Within DFT-PBEsol, SrTaNO$_{2}$ [#99] (remark: without LO-TO splitting) is found to have a highest optical phonon frequency at Γ of 707 1/cm.
Within rVV10, monoclinic As2Se3 [P21/c] (-3% uniaxial strain along [001]) (remark: without LO-TO splitting) is found to have a highest optical phonon frequency at Γ of 258 1/cm.
HfCoNiSi3 [R3m] (-1% biaxial strain in the (0001) plane) was studied in DFT-r2SCAN (remark: without LO-TO splitting), where its highest optical phonon frequency at Γ equals 358 1/cm.
Within DFT-PBEsol, HfPt$_{2}$Ga [#194] (in the unit cell of TiPt$_{2}$Ga) (remark: without LO-TO splitting) is found to have a highest optical phonon frequency at Γ of 254 1/cm.
Within rVV10, Ti2Mo2Se5Te3 [P3m1] (+2% biaxial strain in the (0001) plane) (remark: without LO-TO splitting) is found to have a highest optical phonon frequency at Γ of 299 1/cm.
Within PET-OMAD-S+D3(BJ) (machine-learned potential), Sc$_{2}$Se$_{2}$Te [#71] (remark: without LO-TO splitting) is found to have a highest optical phonon frequency at Γ of 264 1/cm.
Within MACE-MPA-0 (machine-learned potential), PtAu$_{2}$Al [#119] (remark: without LO-TO splitting) is found to have a highest optical phonon frequency at Γ of 153 1/cm.
Within rev-vdW-DF2, KTaO$_{3}$ [#221] (applied [001]–[110] shear of +1.2%) (remark: without LO-TO splitting) is found to have a highest optical phonon frequency at Γ of 536 1/cm. Measurements on unstrained KTaO3 (cubic perovskite, Pm-3m) find a highest zone-centre phonon of 838 cm⁻¹ (232 K, infrared reflectance).
MgCdZn$_{3}$O$_{5}$ [#160] was studied in DFT-PBEsol (remark: without LO-TO splitting), where its highest optical phonon frequency at Γ equals 614 1/cm.
Within DFT-PBEsol, hexagonal CdTe (+1% [0001] uniaxial strain) (remark: without LO-TO splitting) is found to have a highest optical phonon frequency at Γ of 143 1/cm. As measured, unstrained CdTe (F-43m) has a highest zone-centre phonon of 141 cm⁻¹ (Raman scattering).
Within DFT-r2SCAN, CdZn$_{4}$Se$_{4}$Te [#160] (ε$_{biax}$ = -0.8% in the (11$\bar{2}$0) plane) (remark: without LO-TO splitting) is found to have a highest optical phonon frequency at Γ of 236 1/cm.
Cd$_{5}$ZnSSe$_{5}$ [#146] (ε$_{biax}$ = -1% in the (0001) plane) was studied in HSE12s (remark: without LO-TO splitting), where its highest optical phonon frequency at Γ equals 276 1/cm.
BeHg$_{2}$ZnS$_{4}$ [#156] was studied in DFT-PBEsol (remark: without LO-TO splitting), where its highest optical phonon frequency at Γ equals 589 1/cm.
LiB [#194] was studied in DFT-PBEsol (remark: without LO-TO splitting), where its highest optical phonon frequency at Γ equals 1405 1/cm.
Within HSEsol, Re$_{2}$CoSn$_{3}$ [#65] (remark: without LO-TO splitting) is found to have a highest optical phonon frequency at Γ of 233 1/cm.
Al$_{4}$ZnGa [#123] was studied in DFT-PBEsol (remark: without LO-TO splitting), where its highest optical phonon frequency at Γ equals 287 1/cm.
Within HISS, La3As2O [Immm] (remark: without LO-TO splitting) is found to have a highest optical phonon frequency at Γ of 226 1/cm.
Within DFT-HSE06, VIr$_{2}$Zn [#123] (at 2 gigapascals) (remark: without LO-TO splitting) is found to have a highest optical phonon frequency at Γ of 308 1/cm.
Within DFT-r2SCAN, CaNi4O8 [R-3m] (+0.5% biaxial strain in the (0001) plane) (remark: without LO-TO splitting) is found to have a highest optical phonon frequency at Γ of 638 1/cm.
EuOF [#166] was studied in DFT-PBEsol (remark: without LO-TO splitting), where its highest optical phonon frequency at Γ equals 421 1/cm.
Within DFT-PBEsol, TiSiC2 [Cm] (remark: without LO-TO splitting) is found to have a highest optical phonon frequency at Γ of 768 1/cm.
Within DFT-r2SCAN, CsNaIn$_{2}$O$_{2}$ [#8] (remark: without LO-TO splitting) is found to have a highest optical phonon frequency at Γ of 417 1/cm.
Cd3PClI2 [Pm] was studied in DFT-HSE06 (remark: without LO-TO splitting), where its highest optical phonon frequency at Γ equals 338 1/cm.
Within DFT (LDA), ZrMoS4 [Pm] (remark: without LO-TO splitting) is found to have a highest optical phonon frequency at Γ of 391 1/cm.
Within HSEsol, hexagonal FeGe (-3.6% [1$\bar{1}$00] uniaxial strain) (remark: without LO-TO splitting) is found to have a highest optical phonon frequency at Γ of 354 1/cm. As measured, unstrained FeGe (cubic B20, P213) has a highest zone-centre phonon of 290 cm⁻¹ (single crystal, far-infrared reflectivity).
γ-PbGe$_{4}$O$_{9}$ was studied in DFT-PBEsol (remark: without LO-TO splitting), where its highest optical phonon frequency at Γ equals 876 1/cm.
Within GAM, InAlAsSb [#17] (remark: without LO-TO splitting) is found to have a highest optical phonon frequency at Γ of 307 1/cm.
Within DFT-HSE06, CuAu$_{2}$BiIn [#156] (remark: without LO-TO splitting) is found to have a highest optical phonon frequency at Γ of 146 1/cm.
PtCs2Cl2Br2 [Pmm2] (-2% biaxial strain in the (001) plane) was studied in PET-OMAD-S (machine-learned potential) (remark: without LO-TO splitting), where its highest optical phonon frequency at Γ equals 314 1/cm.
ZrSb2O6F2 [P-3m1] was studied in vdW-DF-cx (remark: without LO-TO splitting), where its highest optical phonon frequency at Γ equals 859 1/cm.
Within DFT-r2SCAN, V2Cr3 [I4/mmm] (-0.5% biaxial strain in the (110) plane) (remark: without LO-TO splitting) is found to have a highest optical phonon frequency at Γ of 348 1/cm.
Within DFT-HSE06, ordered CdS$_{0.75}$Te$_{0.25}$ [#8] (-1.5% [100] uniaxial strain) (remark: without LO-TO splitting) is found to have a highest optical phonon frequency at Γ of 280 1/cm.